First-principles data

NaZn2ScS4 (#31) by DFT (r2SCAN) => V/N 23 Å3/atom
Cs3Cd4As4 (#25) by DFT (r2SCAN) => V/N 33 Å3/atom
Tl2LuSbS4 (R-3m) by DFT (r2SCAN) => V/N 26 Å3/atom
CsBi2ClF6 (#164) by r²SCAN+rVV10 => V/N 18 Å3/atom
ZrCuSb (#194) by DFT (r2SCAN) => V/N 19 Å3/atom
PdH (Fm-3m) by r²SCAN+rVV10 => V/N 9 Å3/atom [experiment: volume = 8.12 Å³/atom (diffraction)]
ThPb (#225) by DFT-PBEsol => V/N 33 Å3/atom [experiment: ThPb (I41/amd): volume = 29.15 Å³/atom (diffraction)]
Cs3LaCl6 (#225) by r²SCAN+rVV10 => V/N 42 Å3/atom
Sc2ZrP2H2 (R-3m) by DFT (r2SCAN) => V/N 15 Å3/atom
FeTiO3 (#9) by r²SCAN+U => V/N 11 Å3/atom [experiment: FeTiO3 (R-3): volume = 10.53 Å³/atom (diffraction)]
Mn3GeSeS3 (R3m) by r²SCAN+rVV10 => V/N 18 Å3/atom
ZrNbP (#62) by DFT (r2SCAN) => V/N 17 Å3/atom [experiment: volume = 17.08 Å³/atom (diffraction)]
MgWB4 (#71) by DFT (r2SCAN) => V/N 9 Å3/atom
Rb2UZrO6 (Fm-3m) by DFT (LDA) => V/N 15 Å3/atom
PrTiN2 (#59) by DFT (r2SCAN) => V/N 14 Å3/atom
Cu4HfS4 (I-42m) by r²SCAN+rVV10 => V/N 18 Å3/atom
Th2MgSi2 (#127) by DFT-PBEsol => V/N 23 Å3/atom
CsH (#63) by r²SCAN+rVV10 => V/N 28 Å3/atom [experiment: CsH (Fm-3m): volume = 32.40 Å³/atom (diffraction)]
ZnSbAs (Pna21) by DFT (r2SCAN) => V/N 27 Å3/atom
SrCu2Sn2 (#12) by DFT (r2SCAN) => V/N 22 Å3/atom
ZnThN2 (#166) by DFT (r2SCAN) => V/N 18 Å3/atom
cubic Laves phase LaMg2 by DFT (r2SCAN) => V/N 28 Å3/atom [experiment: volume = 28.27 Å³/atom (diffraction)]
Mo2AlSi2 (#139) by DFT (r2SCAN) => V/N 14 Å3/atom
CsGaO2 (#8) by DFT (r2SCAN) => V/N 22 Å3/atom
Zr(HPO4)2 (I41cd) by DFT (r2SCAN) => V/N 13 Å3/atom
BaP3 (#12) by r²SCAN+rVV10 => V/N 25 Å3/atom
Th2PaPt4 (#1) by DFT (r2SCAN) => V/N 22 Å3/atom
KLi3TiSe4 (#215) by r²SCAN+rVV10 => V/N 28 Å3/atom
CaPt2Ge2 (#129) by DFT-PBEsol => V/N 18 Å3/atom
α-TiNI (#59) by r²SCAN+rVV10 => V/N 21 Å3/atom [experiment: volume = 20.68 Å³/atom (diffraction)]
Nb2CBr2 (#166) by r²SCAN+rVV10 => V/N 19 Å3/atom
CsBrF (#139) by rev-vdW-DF2 => V/N 30 Å3/atom